Simulation summary

- V3Cr (Fm-3m, no. 225): PET-OMAD-S (machine-learned potential) lowest Γ-point phonon frequency excluding acoustic modes (imaginary reported as negative) 195.8 1/cm
- Li4AgCl5 (R3m, no. 160), under uniaxial strain of -2% in the [1-100] direction: HSE06 calculated Eg^dir 4.205 eV
- HfTi2Se6 (R-3, no. 148): r2SCAN+D3(BJ)-ATM formation energy from the elements -1.38 eV atom⁻¹
- wurtzite GaN (P63mc, no. 186), under uniaxial strain of -2.4% in the [1-100] direction: PBEsol (remark: without LO-TO splitting) highest-frequency Γ mode without LO–TO splitting 684 1/cm; vs measured: unstrained GaN (P63mc): highest zone-centre phonon = 692 cm⁻¹ (300 K, inelastic x-ray scattering)
- alpha-WP2, under uniaxial strain of -3% in the [100] direction: PET-MAD-S 1.6 (machine-learned potential) lowest Γ-point phonon frequency excluding acoustic modes (imaginary reported as negative) 123.1 1/cm
- TaMoAu2 (Pmmm): PBEsol (remark: without LO-TO splitting) highest-frequency Γ mode without LO–TO splitting 205 1/cm
- Mg6SO3Se2 (P1, no. 1), (100) plane strained biaxially by +1%: HSE06 calculated band gap 2.66 eV
- LiBeAs (P4/nmm, no. 129): MS-B86bl volume 14.7 Å^3/atom; vs measured: volume = 14.57 Å³/atom (diffraction)
- In3AlP3As (Amm2): r²SCAN lowest Γ-point phonon frequency excluding acoustic modes (imaginary reported as negative) 53.99 1/cm, orientation-averaged phonon thermal conductivity at 300 K 28.39 W/(m·K), κl,avg (300 K, no isotope scattering) 28.49 W/(m·K)
- Mn4S3Te (Cm): HSE12s (remark: not the ground state) maximum local spin moment 4.654 μ_B
- Ba2Ga (I4/mmm, no. 139): PET-MAD-S 1.6 (machine-learned potential) single-crystal elastic constant C44 6.58 GPa, Poisson's ratio (Hill) 0.207, aggregate compressional wave velocity VP 2.340 km/s, S-wave velocity of the polycrystalline material 1.423 km/s, elastic Debye temperature θD 133.3 K
- NaZnCl3 (R-3), on the lattice of NaMnCl3: HISS calculated band gap 6.15 eV
- CaYCuSe3 (Cmcm): HSE06 volume 23.4 Å^3/atom
- ScNi5 (F-43m, no. 216), (111) plane strained biaxially by -0.8%: HSE06 lowest Γ-point phonon frequency excluding acoustic modes (imaginary reported as negative) 118.3 1/cm
- Ga4PAsSb2 (Pmm2): PET-OMat-S (machine-learned potential) elastic Debye temperature θD 286.1 K
- TiSi2C3 (P3m1, no. 156): HSE06 bulk modulus B 208 GPa
- ScMnAsO (P4/nmm, no. 129): HSE06 volume 16.2 Å^3/atom
- scheelite-type HfSiO4 (I41/a), -2.4% biaxial strain in the (110) plane: r²SCAN calculated band gap 5.47 eV; vs measured: unstrained HfSiO4 (amorphous): band gap = 6.0 eV
- AlTaO4 (P2/c, no. 13), in the unit cell of AlVO4: PBEsol (remark: without LO-TO splitting) highest-frequency Γ mode without LO–TO splitting 962 1/cm
- PdPt2TeS5 (Cm): LDA formation energy from the elements -0.45 eV atom⁻¹
- Na6Ga2As3P (Cm, no. 8), in the unit cell of Na6Al2As3P: PBEsol lowest Γ-point phonon frequency excluding acoustic modes (imaginary reported as negative) 57.27 1/cm
- KNa2As (R3m, no. 160), in the unit cell of KNa2P: PBEsol average DOS within approximately ±0.2 eV of the Fermi level 0.150 states/eV per atom, mean magnitude of the group velocity on the Fermi surface 1.437 10⁵ m/s
- K2Li2PtO4 (C2/m): LDA (remark: doubtful) hole conductivity effective mass (directional harmonic mean) 2.625 m0
- AgSnSb (F-43m, no. 216), under uniaxial strain of +0.75% in the [001] direction: r2SCAN+rVV10 calculated band gap 0.00 eV
- InAlPSb (P2221, no. 17): HSEsol bulk modulus B 66 GPa
- Sr3MgIn2 (P4/mmm, no. 123): HSE06 calculated band gap 0.00 eV
- Y2Ag2Ga (Cmmm, no. 65): TM (remark: doubtful: it includes the strain energy of another functional's geometry) formation energy from the elements -0.36 eV atom⁻¹
- BaSiN2 (I-42d), +0.8% biaxial strain in the (110) plane: SOGGA11 strain energy 0.654 meV atom⁻¹, half-trace of the in-plane stress tensor (compression negative) 1.083 GPa
- Hg3ZnSeTe3 (Pmm2, no. 25), (001) plane strained biaxially by +0.8%: GAM (remark: without LO-TO splitting) highest-frequency Γ mode without LO–TO splitting 145 1/cm
- Pt4Se3S (I-42m): PBEsol shear modulus (VRH average) 25.14 GPa, Hill Young's modulus EH 70.69 GPa, highest Γ-point phonon frequency of the simulation cell 381.8 1/cm, ΔE_mix vs. P42/mmc PtS and P42/mmc PtSe 14.65 meV atom⁻¹, Poisson's ratio (Hill) 0.406
- TaCo2B4 (Immm, no. 71): HSE06 formation energy from the elements -0.40 eV atom⁻¹
- Be2Sn2P3Sb (C2, no. 5), in the unit cell of Be2Sn2P3As: TPSSh calculated band gap 0.77 eV